DFT results

PbCdBr2I2 (C2/m) by r2SCAN+D3(BJ) => lattice parameter a 15.19 Å, lattice parameter b 4.300 Å, c-axis lattice parameter 7.573 Å, ρ 5.621 g/cm^3, mean nearest-neighbour distance 2.922 Å, β (conventional cell) 118.8 deg
Li2ClBr (P-4m2), at a pressure of 1 GPa by r²SCAN => lattice parameter a 3.962 Å, c-axis lattice parameter 5.546 Å, ρ 2.465 g/cm^3, mean nearest-neighbour distance 2.389 Å, minimum distance from Br to its nearest neighbors 2.481 Å, maximum first-shell bond length around bromine 2.481 Å
CrRh2Sn (I4/mmm) by r²SCAN => lattice parameter a 4.106 Å, c-axis lattice parameter 7.180 Å, ρ 10.33 g/cm^3, mean nearest-neighbour distance 2.727 Å [measured: a = 4.09, c = 7.16 Å]
SnPtS2Se2 (P3m1) by r2SCAN+rVV10 => lattice parameter a 3.680 Å, c-axis lattice parameter 23.05 Å, ρ 6.584 g/cm^3, mean nearest-neighbour distance 2.532 Å
Ga2Al3N5 (R3m) by r²SCAN => lattice parameter a 3.127 Å, c-axis lattice parameter 38.31 Å, ρ 4.458 g/cm^3, mean nearest-neighbour distance 1.899 Å, minimum distance from N to its nearest neighbors 1.882 Å, maximum first-shell bond length around nitrogen 1.961 Å
Cs3KAu2AsP (Pm), -1% biaxial strain in the (001) plane by r²SCAN => lattice parameter a 6.408 Å, lattice parameter b 6.565 Å, c-axis lattice parameter 6.923 Å, ρ 5.661 g/cm^3, mean nearest-neighbour distance 3.015 Å, minimum distance from Au to its nearest neighbors 2.390 Å
SrBi2O4 (C2/m), +2% [001] uniaxial strain by r2SCAN+D3(BJ) => lattice parameter a 19.24 Å, lattice parameter b 4.320 Å, c-axis lattice parameter 6.157 Å, ρ 7.416 g/cm^3, mean nearest-neighbour distance 2.127 Å, minimum distance from Bi to its nearest neighbors 2.009 Å [measured: SrBi2O4 (C2/m): a = 19.301, b = 4.356, c = 6.105 Å (X-ray powder diffraction, on the paper's own axes); unstrained SrBi2O4 (C2/m): density 7.392 g/cm³ (from XRD lattice parameters)]
Cs2Y2MgZnSe6 (Amm2) by r²SCAN => lattice parameter a 11.09 Å, lattice parameter b 4.205 Å, c-axis lattice parameter 16.07 Å, ρ 4.464 g/cm^3, mean nearest-neighbour distance 2.754 Å
AuCuIn4 (P4/mmm) by r²SCAN => lattice parameter a 4.522 Å, c-axis lattice parameter 6.507 Å, ρ 8.981 g/cm^3, mean nearest-neighbour distance 2.756 Å, mean nearest-neighbour (NN) distance of copper for a coordination number of 8 2.741 Å
Sc2S2BrI (Pmm2) by r2SCAN+D3(BJ) => lattice parameter a 3.826 Å, lattice parameter b 5.076 Å, c-axis lattice parameter 8.476 Å, ρ 3.640 g/cm^3, mean nearest-neighbour distance 2.625 Å
Pb4CdSe5 (R-3m) by GGA-PBEsol => lattice parameter a 4.251 Å, c-axis lattice parameter 51.91 Å, ρ 8.192 g/cm^3, mean nearest-neighbour distance 2.983 Å
SrMg2H6 (P4/mmm), at a pressure of 16 GPa by r²SCAN => lattice parameter a 3.456 Å, c-axis lattice parameter 7.522 Å, ρ 2.630 g/cm^3, mean nearest-neighbour distance 1.846 Å, minimum distance from Sr to its nearest neighbors 2.374 Å, maximum first-shell bond length around strontium 2.444 Å
SiSn (Fmmm), -0.8% isotropic strain within the (010) plane by r²SCAN => lattice parameter a 4.128 Å, lattice parameter b 10.03 Å, c-axis lattice parameter 10.91 Å, ρ 4.321 g/cm^3, mean nearest-neighbour distance 2.514 Å, minimum distance from Si to its nearest neighbors 2.409 Å
Sr6SnPbNF (F-43m) by HSE => lattice parameter a 10.48 Å, ρ 5.109 g/cm^3, mean nearest-neighbour distance 2.780 Å
HfO (P-62m) by r²SCAN => lattice parameter a 5.209 Å, c-axis lattice parameter 3.175 Å, ρ 12.98 g/cm^3, mean nearest-neighbour distance 2.161 Å, mean nearest-neighbour (NN) distance of hafnium for a coordination number of 3 2.200 Å
Ta (Im-3m), -0.5% biaxial strain in the (111) plane by r²SCAN => lattice parameter a 3.302 Å, ρ 16.69 g/cm^3, mean nearest-neighbour distance 2.853 Å, minimum distance from Ta to its nearest neighbors 2.853 Å, maximum first-shell bond length around tantalum 2.879 Å, εzz (z normal to the (111) plane) 0.537 % [measured: unstrained Ta (Im-3m): density 16600 kg/m³ (at STP); unstrained Ta (bcc, Im-3m): a = 3.3 Å (298 K)]
Al6P5As (C222) by r²SCAN => lattice parameter a 5.506 Å, lattice parameter b 16.51 Å, c-axis lattice parameter 5.505 Å, ρ 2.599 g/cm^3, mean nearest-neighbour distance 2.377 Å, minimum distance from P to its nearest neighbors 2.371 Å
wurtzite InP (P63mc), -2.4% biaxial strain in the (11-20) plane by r²SCAN => lattice parameter a 4.114 Å, c-axis lattice parameter 6.679 Å, ρ 4.843 g/cm^3, mean nearest-neighbour distance 2.524 Å, minimum distance from P to its nearest neighbors 2.524 Å, maximum first-shell bond length around phosphorus 2.541 Å [measured: InP (P63mc): a = 4.142, c = 6.801 Å (nanostructure, X-ray diffraction); unstrained InP (cubic -43m, F-43m): density 4787 kg/m³]
NbWMo2 (P4/mmm) by r²SCAN => lattice parameter a 4.512 Å, c-axis lattice parameter 3.190 Å, ρ 11.98 g/cm^3, mean nearest-neighbour distance 2.763 Å
In4P2AsSb (P3m1), at a pressure of 4 GPa by r²SCAN => lattice parameter a 4.224 Å, c-axis lattice parameter 13.97 Å, ρ 5.522 g/cm^3, mean nearest-neighbour distance 2.565 Å, minimum distance from Sb to its nearest neighbors 2.698 Å, maximum first-shell bond length around antimony 2.769 Å
rock-salt MgSe, -4.5% [111] uniaxial strain by r²SCAN => lattice parameter a 5.430 Å, ρ 4.293 g/cm^3, mean nearest-neighbour distance 2.715 Å, minimum distance from Se to its nearest neighbors 2.715 Å, maximum first-shell bond length around selenium 2.715 Å, average Poisson strain 1.054 % [measured: unstrained MgSe (rock salt, Fm-3m): density 4.21 g/cm³; unstrained MgSe (rock-salt, Fm-3m): a = 5.45 Å (298 K)]
Sn2PtSSe5 (P3m1), at a pressure of 4 GPa by r2SCAN+rVV10 => lattice parameter a 3.725 Å, c-axis lattice parameter 16.39 Å, ρ 7.249 g/cm^3, mean nearest-neighbour distance 2.600 Å, minimum distance from Pt to its nearest neighbors 2.434 Å, maximum first-shell bond length around platinum 2.491 Å
Ti6PdAu (Pm-3) by r²SCAN => lattice parameter a 5.068 Å, ρ 7.533 g/cm^3, mean nearest-neighbour distance 2.595 Å
In5P3AsSb (Cm), +2.25% isotropic strain within the (001) plane by r²SCAN => lattice parameter a 14.55 Å, lattice parameter b 4.392 Å, c-axis lattice parameter 10.50 Å, ρ 5.002 g/cm^3, mean nearest-neighbour distance 2.614 Å, minimum distance from In to its nearest neighbors 2.571 Å
Ta2TiC3 (Immm) by r²SCAN => lattice parameter a 3.130 Å, lattice parameter b 4.416 Å, c-axis lattice parameter 9.380 Å, ρ 11.42 g/cm^3, mean nearest-neighbour distance 2.199 Å
Li2GeMoN4 (I-4) by HSE => lattice parameter a 4.687 Å, c-axis lattice parameter 8.589 Å, ρ 4.198 g/cm^3, mean nearest-neighbour distance 1.912 Å, minimum distance from Ge to its nearest neighbors 1.848 Å, maximum first-shell bond length around germanium 1.848 Å
In2Ga3P3As2 (R3m), +1.5% isotropic strain within the (11-20) plane by r²SCAN => lattice parameter a 4.076 Å, c-axis lattice parameter 50.50 Å, ρ 4.728 g/cm^3, mean nearest-neighbour distance 2.448 Å, minimum distance from As to its nearest neighbors 2.463 Å, maximum first-shell bond length around arsenic 2.669 Å
HgGa4As4Se (R3m) by r²SCAN => lattice parameter a 4.045 Å, c-axis lattice parameter 50.53 Å, ρ 5.971 g/cm^3, mean nearest-neighbour distance 2.459 Å
Nb2CuCS2 (P3m1), at a pressure of 10 GPa by r²SCAN => lattice parameter a 3.293 Å, c-axis lattice parameter 8.890 Å, ρ 6.476 g/cm^3, mean nearest-neighbour distance 2.186 Å, minimum distance from C to its nearest neighbors 2.196 Å, maximum first-shell bond length around carbon 2.214 Å
KAlSeTe (I2_12_12_1), +1.2% [010] uniaxial strain by r²SCAN => lattice parameter a 7.299 Å, lattice parameter b 7.719 Å, c-axis lattice parameter 9.307 Å, ρ 3.454 g/cm^3, mean nearest-neighbour distance 2.698 Å, minimum distance from Te to its nearest neighbors 2.628 Å
SnSi2Ge3 (I-4m2), +2% [001] uniaxial strain by r²SCAN => lattice parameter a 4.027 Å, c-axis lattice parameter 17.59 Å, ρ 4.573 g/cm^3, mean nearest-neighbour distance 2.461 Å, minimum distance from Ge to its nearest neighbors 2.430 Å, maximum first-shell bond length around germanium 2.606 Å
half-Heusler TiCoAs (F-43m), at 4 GPa by r²SCAN => lattice parameter a 5.528 Å, ρ 7.146 g/cm^3, mean nearest-neighbour distance 2.394 Å, minimum distance from Co to its nearest neighbors 2.394 Å, maximum first-shell bond length around cobalt 2.394 Å, relative volume change -2.139 %